Simulation summary

crystal	space group	method	theoretical band gap [eV]	measured
AgCuS	Cmcm	HSE06	1.1	AgCuS (room-temperature orthorhombic (beta), Cmc21): band gap 0.9 eV (optical diffuse reflectance)
orthorhombic Cs2AgI3	Pnma	HSEsol	3.7	-
tetragonal Rb2CaCl4	I4/mmm	HSE06	6.3	-
monoclinic Sr2CoRuO6	C2/m	r2SCAN+U	0.7	-